{"formula": "rutile tin dioxide", "sg": "P42/mnm", "xc": "PBE", "Hill-averaged shear modulus GH [GPa]": 84.25, "isotropic Young's modulus in the Voigt–Reuss–Hill (VRH) scheme [GPa]": 217.2, "elastic tensor component C11 [GPa]": 209.4, "elastic tensor component C12 [GPa]": 140.3, "elastic tensor component C13 [GPa]": 127.8, "experiment": "shear modulus = 101.8 GPa (rutile), Young's modulus = 263 GPa (298 K), C11 = 261.7 GPa (single crystal), C12 = 177.2 GPa (cassiterite (rutile structure), 298 K), C13 = 155.5 GPa (cassiterite (rutile structure), 298 K)"}
{"formula": "Ba2LaTaO6", "sg": "C2/m", "case": "under biaxial strain of +1% in the (001) plane", "xc": "PET-OMAD-S (machine-learned potential)", "ΔE vs. the undeformed cell [meV atom⁻¹]": 1.405, "mean biaxial stress (tension positive) [GPa]": 1.373}
{"formula": "LiZnP (lithium zinc phosphide)", "sg": "F-43m", "xc": "CHGNet 0.3.0 (machine-learned potential)", "Hill-averaged shear modulus GH [GPa]": 12.84, "isotropic Young's modulus in the Voigt–Reuss–Hill (VRH) scheme [GPa]": 35.68, "elastic tensor component C11 [GPa]": 72.41, "elastic tensor component C12 [GPa]": 44.64, "elastic tensor component C44 [GPa]": 12.18, "polycrystalline Poisson's ratio ν (Hill average)": 0.390}
{"formula": "Mn2Fe2CoNi3", "sg": "P4mm", "xc": "MEAM (force field)", "B0 [GPa]": 175}
{"formula": "LiC", "sg": "Immm", "xc": "HSE06@PBE", "theoretical band-gap energy [eV]": 4.65}
{"formula": "TiSiN2O", "sg": "P21", "xc": "PBE", "theoretical minimum direct band gap [eV]": 2.515}
{"formula": "La3AlB", "sg": "Pm-3m", "xc": "PET-OMat-S (machine-learned potential)", "E_f [eV/atom]": -0.02}
{"formula": "InB7N8", "sg": "Imm2", "xc": "PBE+D3(BJ)", "remark": "doubtful: the gap is so narrow that the bands may be inverted", "hole eff. mass (directional harmonic avg.) [mₑ]": 0.700}
{"formula": "GaAlN2", "sg": "C2/m", "xc": "r2SCAN", "ε(0)": 28.9}
{"formula": "Cu2NiSn", "sg": "Amm2", "case": "+1% biaxial strain in the (001) plane", "xc": "PET-OMat-S (machine-learned potential)", "ΔE vs. the undeformed cell [meV atom⁻¹]": 1.589, "mean biaxial stress (tension positive) [GPa]": 1.774}
{"formula": "Cd3MgSe4", "sg": "Cmmm", "xc": "PBEsol", "E_f [eV/atom]": -0.65}
{"formula": "GaAl3S6", "sg": "R3", "xc": "RPBE", "remark": "doubtful: it includes the strain energy of another functional's geometry", "E_f [eV/atom]": -0.81}